compound, space group, case, functional, result, observed
monoclinic ordered Mg0.125Zn0.875Se, Pm, -, SevenNet-l3i5 (machine-learned potential), shear modulus (Hill average) 19.37 GPa; Young's modulus (Hill average) 51.96 GPa, -
hexagonal Ru3Hf3As2P, P-6, "+3% biaxial strain parallel to (11-20), zero out-of-plane strain", DFT (PBEsol), mean distance to the nearest neighbour 2.566 Å; shortest distance from Hf to its first shell of neighbours 2.734 Å; longest distance from Hf to its first shell of neighbours 3.571 Å, -
ZnIn2Se4, I-4, -, DFT (PBE), volume 28.2 Å³ per atom, volume = 26.60 Å³/atom (diffraction)
orthorhombic elemental tin, Cmcm, -, DFT-LDA, density of states within about 0.4 eV of the Fermi level 0.101 states/eV per atom, -